## Ga2Cs2As2O, (110) thin film, about 8 Å thick (on the ordered crystal's own axes), with K for the outermost Cs
r2SCAN meta-GGA results
calculated smallest direct gap: 1.653 eV

## TiTa5C5Si [Cm, #8]
HSE06 hybrid DFT results
density of states within about 0.4 eV of the Fermi level: 0.263 states/eV per atom

## CdPb2Se2Te [Immm, #71], (010) face, 6.1 Å film
HSE06 hybrid DFT results
calculated smallest direct gap: 1.196 eV

## SnVZrSe6 [Cm, #8], 2D form, 2 layers
DFT-LDA results
work function: 5.74 eV

## InHg2Se [C2/m, #12], (110) face, 7.8 Å film
HISS results
calculated smallest direct gap: 1.238 eV

## Cu5Pt2 [C2/c, #15], (001) face, 6.8 Å film
r2SCAN meta-GGA results
density of states within about 0.2 eV of the Fermi level: 0.396 states/eV per atom

## HfTeHI [R3m, #160], neutral I-site vacancy, 28-atom cell
r2SCAN+D3(BJ) results
mean outward shift of the defect site's first shell of neighbours: -0.341 Å
largest shift of a host atom: 0.724 Å

## NbTi5 [Amm2, #38], (110) face, 7.8 Å film
r2SCAN meta-GGA results
work function: 3.62 eV

## HfPd5Al [P4/mmm]
GGA-PBEsol results
bulk modulus: 175 GPa

## In2Rh3Mg [Cmmm, #65], (010) face, 6.7 Å film
r2SCAN meta-GGA results
density of states within about 0.2 eV of the Fermi level: 0.530 states/eV per atom

## Ba2AgZn3Sb4 [P-4m2]
r2SCAN meta-GGA results
formation energy: -0.57 eV/atom

## AuPt3Sb8 [R-3, #148], Si substitutional on Sb (next to 1 Au, 2 Pt and 1 Sb), 1 in 16
WC results
remark: doubtful: it includes the strain energy of another functional's geometry
substitution energy: 0.17 eV

## NiPd2CoMn4 [I4/mmm, #139]
MACE-MPA-0 (machine-learned potential) results
bulk modulus: 163 GPa

## Ta3Sr2NaO9 [P-3m1, #164], neutral Ta-site vacancy (site 1 of 2), 30-atom cell
BLYP results
density of states within about 0.4 eV of the Fermi level: 0.404 states/eV per atom

## BiScO3 [P21/c, #14], (100) face, 13.0 Å film
HSE06 hybrid DFT results
mean distance to the nearest neighbour: 2.058 Å
distance between the film's outermost nuclei: 11.50 Å
shortest distance between two atoms: 1.978 Å

## hexagonal Gd2O2S [P-3m1], (10-11) surface, 8.9 Å film
HSE06 hybrid DFT results
ionization energy: 2.32 eV

## monoclinic lanthanum vanadate
HSE06 hybrid DFT results
calculated widest gap near the Fermi level: 5.137 eV
calculated gap between filled and empty levels: 5.137 eV
experiment: band gap = 3.5 eV (monoclinic monazite, powder)

## InGa2B2P5 [R3m], As substituting for P (site 5 of 5), 1 in 15
PET-OMAD-S (machine-learned potential) results
substitution energy: 0.58 eV

## MoW3 [P4/nmm, #129], (100) face, 4.7 Å film
EAM (force field) results
surface energy: 2.86 J/m2

## AgMnO4 [P21/c], (010) surface, 12.5 Å film
PBEsol+U results
remark: doubtful: it includes the strain energy of another functional's geometry
surface energy: 0.31 J/m2

## W2RuNi, (100) film, about 8 Å thick ({110} on the underlying tetragonal axes)
HISS results
calculated band gap: 0.00 eV

## Cu3PSe4 (copper selenophosphate) [I-42m, #121], As substitutional on P, 1 in 4
r2SCAN meta-GGA results
substitution energy: 0.14 eV

## alpha-molybdenum diboride [P6/mmm, #191]
r2SCAN meta-GGA results
volume: 8.8 Å³/atom
experiment: volume = 8.36 Å³/atom (diffraction)

## Ba2Pt2Al [R-3m], (10-11) surface, 15.0 Å film
MS0 results
remark: doubtful: it includes the strain energy of another functional's geometry
surface energy: 0.82 J/m2

## Cu3TlSe2 [C2/m, #12], (110) face, 11.1 Å film
r2SCAN meta-GGA results
surface energy: 0.33 J/m2

## Al2Pt3Nb [P4/mmm, #123], (101) face, 10.9 Å film
GGA-PBEsol results
surface energy: 2.10 J/m2

## Sn3CdSe4 [R-3m, #166], neutral Se antisite on the Sn site (site 2 of 2), 32-atom cell
GGA-PBEsol results
calculated gap between filled and empty levels: 0.160 eV

## MoTiS2Te2 [P-6m2, #187]
HSE06 hybrid DFT results
density of states within about 0.4 eV of the Fermi level: 0.357 states/eV per atom

## HfGeO4 (hafnium germanate) [C2/c, #15], B substitutional on Ge, 1 in 4
GGA-PBEsol results
remark: doubtful: it relaxed to a cell whose proportions differ from the given one's by over 8%
net spin moment of the cell: 1 μB
largest spin moment on one atom: 0.131 μB

## BiTi7 [I4/mmm, #139], Sc substitutional on Ti (next to 4 Bi and 8 Ti), 1 in 28
HSE06 hybrid DFT results
remark: doubtful: it includes the strain energy of another functional's geometry
substitution energy: -0.33 eV

## Zn2ZrSc [Fm-3m, #225], (110) face, 7.0 Å film
HSE12s+SOC results
calculated band gap: 0.00 eV

## ZrHf3O8 [Pmm2, #25]
HSE06@PBE results
calculated widest gap near the Fermi level: 6.425 eV
calculated gap between filled and empty levels: 6.425 eV